According to r²SCAN, NaAg2InCl6 (space group R3) (-4.5% biaxial strain in the (0001) plane, other dimensions held) (remark: without LO-TO splitting) has an ω_max(Γ) of 302 1/cm.
When RhPSe (P213) is measured, the density is 7.26 g/cm³ (pyrite type, 298 K, ordered, X-ray density) and a = 5.795 Å (pyrite type, 298 K, ordered). At the r²SCAN level, RhPSe (space group P213) shows a ρ of 7.148 g/cm^3, an average nearest-neighbor distance of 2.329 Å, a unit cell dimension a of 5.826 Å and an avg. NN distance at the P site (4 neighbors) of 2.352 Å.
In experiments on PrNiO3 (Pnma), the volume is 11.08 Å³/atom (diffraction). According to PBEsol, PrNiO3 (space group R-3c) has a volume of 11 Å^3/atom.
In the lab, Mn4N (Pm-3m) shows a saturation moment per atom of 0.2 μB. At the r²SCAN level, ε-tetramanganese nitride shows a magnetic moment per atom of 2.8 μB per atom.
According to r²SCAN, ordered BaSrTiTe3.5Se0.5 (space group P1, #1) has a volume of 37 Å^3/atom.
At the LDA level, Al5N4P (space group I-4m2, #119) shows a N(E) within ~0.2 eV of EF of 0.087 states/eV per atom.
At the HSE06 level, YAlF6 (space group Fm-3m, #225) shows a volume of 16 Å^3/atom.
According to PBEsol, La2PtSi3 (space group Imm2, #44) has a N(E) within ~0.2 eV of EF of 0.453 states/eV per atom, a G_VRH of 56.05 GPa, an E_VRH of 142.8 GPa, a polycrystalline Poisson's ratio ν (Hill average) of 0.274, a speed of sound (longitudinal, polycrystalline) of 4.970 km s⁻¹ and a speed of sound (shear waves, polycrystal) of 2.773 km s⁻¹.
According to rev-vdW-DF2, Sn3Ge2C (space group I-4m2, #119) has a lowest zone-center optical phonon frequency (negative if imaginary) of 45.96 1/cm.
At the PET-OMat-S+D3(BJ) (machine-learned potential) level, TiSn3SSe7 (space group P3m1, #156) shows a formation enthalpy of -0.6 eV/atom.
At the PBEsol level, Sr4P2BrI (space group R-3m) shows an average electron effective mass of 0.42 mₑ.
According to MACE-MPA-0 (machine-learned potential), Ru3Pt2Ni (space group P4/mmm, #123) ((100)-plane biaxial strain: -0.75%) has a strain energy per atom of 2.454 meV per atom and an avg. in-plane stress (+ = tension) of -3.781 GPa.
According to PBEsol, LaPdSi (space group P-6m2, #187) (+2.4% axial strain in the [1-100] direction) has a lowest zone-center optical phonon frequency (negative if imaginary) of 100.3 1/cm.
At the GAM level, Y4Cu3AgSn2 (space group Cm, #8) (remark: doubtful: it relaxed to a cell whose proportions differ from the given one's by over 8%) shows a volume of 23 Å^3/atom.
When unstrained AgAlS2 (I-42d) is measured, the band gap is 3.19 eV (single crystal, 300 K, thermoreflectance). At the SCAN+rVV10 level, AgAlS2 (space group P3m1) (-1% biaxial strain in the (10-10) plane) shows a computed lowest direct bandgap of 2.505 eV.
According to r²SCAN, B1 strontium sulfide has a G_VRH of 35.15 GPa, an E_VRH of 86.20 GPa, a C11 of 119.8 GPa, a C12 of 18.86 GPa, a C44 of 27.50 GPa and an ω_max(Γ) of the simulation cell of 221.2 1/cm.